DFT results

orthorhombic MgZnSiO4 in Imma, no. 74, biaxial ε_∥ = -0.8%, (001) plane
functional: DFT (PBEsol)
volume: 9.8 Å³/atom

Hf3Zr4N7 in C2/m
functional: DFT (LDA)
volume: 11.4 Å³/atom

Nb in Im-3m, at 12 GPa
functional: MACE-MPA-0 (machine-learned potential)
volume: 17.1 Å³/atom
measured: Nb (Im-3m) at ambient pressure: volume = 17.98 Å³/atom (diffraction)

NaLiFe2F6 in Amm2, spins alternating (100) planes
functional: DFT (PBEsol)
volume: 10.6 Å³/atom

rhombohedral WMoN2 in R3, no. 146, biaxial ε_∥ = +2.4%, (11-20) plane
functional: DFT (PBEsol)
volume: 10.2 Å³/atom

B2 NiAl in Pm-3m, no. 221, +2% strain applied along the [111] axis
functional: PET-OMAD-S (machine-learned potential)
volume: 11.9 Å³/atom
measured: unstrained NiAl (Pm-3m): volume = 11.96 Å³/atom (diffraction)

FeSi-type CoGe, at 5 gigapascals
functional: DFT (PBE)
volume: 12.1 Å³/atom

hexagonal InVP2I2 in P-6m2, no. 187, biaxial ε_∥ = +1%, (0001) plane
functional: PBE+D3(BJ)
volume: 25.6 Å³/atom